Formula & Symmetry & Method & Bulk modulus [GPa] & lab value \\
\hline
trippkeite (copper(II) metaarsenite) & - & revPBE+D3, Reuss's bound, as under hydrostatic pressure & 32 & - \\
tetragonal triiron phosphide (Fe$_3$P) & I$\bar{4}$, No. 82 & PBE+U & 86 & bulk modulus 162.1 GPa (single crystal, 300 K, single-crystal XRD in a diamond anvil cell with neon) \\
rhombohedral KAl$_3$S$_2$O$_{14}$H$_6$ & R$\bar{3}$m, No. 166 & PBEsol, Reuss's bound at 300 K, on the crystal relaxed again in that & 47 & - \\
tellurobismuthite (dibismuth tritelluride) & - & r2SCAN+D4, Reuss's bound, as under hydrostatic pressure & 24 & bulk modulus 28.1 GPa (powder, equation-of-state fit below 3.2 GPa) \\